Calculated properties

| crystal | space group | case | experiment | theory | volume [Å³ per atom] |
|---|---|---|---|---|---|
| Mg3Hg3S4Te2 | P3m1, no. 156 | - | - | HSE06 hybrid DFT | 27.6 |
| Sr2TeI2 | P-3m1, no. 164 | (0001) biaxial strain, ε = +1% | - | r2SCAN+D3(BJ) | 42.6 |
| Cr6Al2GaC3 | C2/m | - | - | DFT (PBEsol) | 10.9 |
| NaLaO2 | R3m | - | - | PET-MAD-S 1.6 (machine-learned potential) | 17.3 |
| Ga2GeTe | I-42d, no. 122 | - | - | r2SCAN meta-GGA | 26.5 |
| SrBiBS4 | C2/m, no. 12 | - | - | r2SCAN meta-GGA | 23.8 |
| Hf2PdSi2 | Immm, no. 71 | pressure: 3 GPa | - | HSE06 hybrid DFT | 16.3 |
| NaCaClBr2 | Cmcm, no. 63 | - | - | optB86b-vdW | 27.3 |
| YCuGa5 | P4/mmm | - | - | MACE-MPA-0 (machine-learned potential) | 18.4 |
| Ta2Cu | P21/m, no. 11 | - | - | r2SCAN meta-GGA | 15.9 |
| Ni2B | I4/mcm | at 4.5 GPa | Ni2B (I4/mcm) at ambient pressure: volume = 8.82 Å³/atom (diffraction) | MS-PBEl | 8.4 |
| Au2Ni3Sn2 | R-3m | - | - | MACE-MPA-0 (machine-learned potential) | 16.3 |
| MgAuZn2Se4 | I-42m | - | - | DFT (PBEsol) | 23.8 |
| InAl2P2As | I-4m2 | -2.4% uniaxial strain along [110] | - | r2SCAN meta-GGA | 22.7 |
| BaMg2P2 | I4/mmm, no. 139 | - | - | MS2 | 23.8 |
| MnRhPtGa | F-43m | - | - | r2SCAN-L | 14.4 |